| formula | symmetry | measured | functional | remark | result |
|---|---|---|---|---|---|
| KLa2CuS6 | C2/c | - | r2SCAN+rVV10 | - | magnetic moment per atom 0.00 μB/atom |
| orthorhombic Sr₄Fe₂Al₂O₁₁ | Cmmm, no. 65 | - | r2SCAN+U | - | average volume per atom 11.5 Å³/atom |
| tetragonal MnAlGe (manganese aluminum germanide) | I4/mmm, no. 139 | - | r2SCAN | - | formation energy per atom -0.09 eV atom⁻¹ |
| orthorhombic K₂AuInSb₂ | Pmm2, no. 25 | - | HSEsol | - | average volume per atom 33.9 Å³/atom |
| trigonal BiAuS₂ | P3₁21, no. 152 | - | HSE06 | - | calculated minimum direct energy gap 1.61 eV |
| orthorhombic CuPt₃O₆ | Cmmm, no. 65 | - | HSE06+D3 | - | average volume per atom 10.8 Å³/atom |
| monoclinic CaSnCl₄ | C2/m, no. 12 | - | HSE06+D3 | - | calculated bandgap 3.76 eV |
| L10-ordered MnGa | - | - | r2SCAN | - | average volume per atom 14.1 Å³/atom |
| cubic Tl₂O (thallium(I) oxide) | Fm3̄m, no. 225 | Tl2O (R-3m): volume 22.51 Å³/atom (diffraction) | PBE | - | average volume per atom 24.1 Å³/atom |
| cubic Cs₂AgAu | Fm3̄m, no. 225 | - | r2SCAN | - | magnetic moment per atom 0.00 μB/atom |
| MoS2Br12 | C2/m | - | r2SCAN+U+rVV10 | the magnetic order is undecided | magnetic moment per atom 0.00 μB/atom |
| monoclinic K₃HS | P2₁/m, no. 11 | - | DD-RSH-CAM | - | calculated difference between the lowest direct and fundamental band gaps (E_dir − Eg) in DD-RSH-CAM 0.02 eV |
| tetragonal V₂CrIr₄Zn | P4/mmm, no. 123 | - | r2SCAN | - | magnetic moment per atom 0.00 μB/atom |
| AgFeCl3 | Cc | - | r2SCAN+rVV10 | - | average volume per atom 20.6 Å³/atom |
| monoclinic Zr₅Sn₂Te₂S₁₀ | Cm, no. 8 | - | r2SCAN+rVV10 | - | theoretical density 4.33 g/cc; signed distance to the hull of all other phases (positive above) 67 meV/atom; E_coh per atom 5.23 eV atom⁻¹ |
| VMo3O6 | R3 | - | r2SCAN+U | - | magnetic moment per atom 0.10 μB/atom |
| hexagonal SrNi₂ | P6₃/mmc, no. 194 | - | r2SCAN | - | theoretical density 6.65 g/cc; signed distance to the hull of all other phases (positive above) 156 meV/atom; E_coh per atom 3.58 eV atom⁻¹; Fermi-level density of states 0.73 per eV per atom |
| tetragonal RbOH·2H₂O | I4mm, no. 107 | RbOH(H2O)2 (phase not stated): formation enthalpy -250.8 kcal/mol (298 K) | r2SCAN+rVV10 | - | formation energy per atom -1.25 eV atom⁻¹ |
| IrTeI | C2/m | - | r2SCAN+D4 | - | theoretical density 8.73 g/cc; signed distance to the hull of all other phases (positive above) 39 meV/atom |
| monoclinic CdTiTeO₆ | P2₁, no. 4 | - | r2SCAN | - | formation energy per atom -1.86 eV atom⁻¹ |
| rhombohedral PbTeBr₆ | R3̄, no. 148 | - | HSE06 | - | calculated bandgap 1.92 eV |
| orthorhombic HfIrBe | Pnma, no. 62 | - | r2SCAN | - | calculated bandgap 0.00 eV |
| trigonal MoSbSe₂ | P3m1, no. 156 | - | r2SCAN+rVV10 | - | magnetic moment per atom 0.00 μB/atom |
| tetragonal Mn₆Fe₆Si₅ | I4/mmm, no. 139 | - | PBE | - | magnetic moment per atom 0.55 μB/atom |